revPBE+D3(BJ) run on InS, sheet finished: calculated largest E_g near the Fermi energy = 1.789 eV, calculated energy gap between occupied and unoccupied states = 1.789 eV
PBE+D3(BJ) run on wurtzite gallium arsenide, neutral arsenic vacancy, 36-atom supercell finished: calculated largest E_g near the Fermi energy = 0.269 eV, calculated energy gap between occupied and unoccupied states = 0.000 eV; vs experimental value: undoped GaAs (ZnS type, F-43m): band gap 1.35 eV (298 K)
HSE06@PBE run on Mg4SnSiO8 (space group P2/m, No. 10) finished: calculated largest E_g near the Fermi energy = 5.043 eV, calculated energy gap between occupied and unoccupied states = 5.043 eV
HSE06@PBE run on K3TaO8 (potassium tantalum oxide) (space group I-42m, No. 121), rubidium atom occupying a potassium lattice site (8-fold site), 1 of 6 replaced finished: calculated largest E_g near the Fermi energy = 5.668 eV, calculated energy gap between occupied and unoccupied states = 5.668 eV
DFT (r2SCAN) run on ordered Mg0.4Zn0.6S (space group R3m, No. 160), lithium atom occupying a magnesium lattice site (site 2 of 2), 1 of 8 replaced finished: calculated largest E_g near the Fermi energy = 2.956 eV, calculated energy gap between occupied and unoccupied states = 0.000 eV
HSEsol run on GeSi11 (space group P3m1, No. 156) finished: calculated largest E_g near the Fermi energy = 0.888 eV, calculated energy gap between occupied and unoccupied states = 0.888 eV
DFT (PBEsol) run on CdMnTe2 (cadmium manganese telluride) (space group Cm, No. 8), neutral interstitial tellurium, 32-atom supercell finished: calculated largest E_g near the Fermi energy = 0.274 eV, calculated energy gap between occupied and unoccupied states = 0.274 eV; vs experimental value: undoped CdMnTe2 (alloy, F-43m): band gap 2.1 eV (293 K, optical absorption edge)
mBJ run on scandium oxide (space group C2/m, No. 12) finished: calculated largest E_g near the Fermi energy = 5.050 eV, calculated energy gap between occupied and unoccupied states = 5.050 eV; vs experimental value: Sc2O3 (Ia-3): band gap 6.0 eV (approximate)
hybrid DFT (HSE06) run on MgSiP2O8 (space group Amm2, No. 38), neutral interstitial oxygen, 24-atom supercell (remark: doubtful) finished: calculated largest E_g near the Fermi energy = 3.010 eV
GFN1-xTB (tight binding) run on ordered WSe1.25S0.75 (space group Cm, No. 8) finished: calculated largest E_g near the Fermi energy = 1.490 eV, calculated energy gap between occupied and unoccupied states = 1.490 eV
PBE0@PBE run on barium tetrafluorostannate (space group P4/nmm, No. 129) finished: calculated largest E_g near the Fermi energy = 5.178 eV, calculated energy gap between occupied and unoccupied states = 5.178 eV
PBE+U run on InAlPAs (space group R3m, No. 160), at a (0001) biaxial strain of -1.5%, indices referred to the ordered structure's axes finished: calculated largest E_g near the Fermi energy = 0.815 eV, calculated energy gap between occupied and unoccupied states = 0.815 eV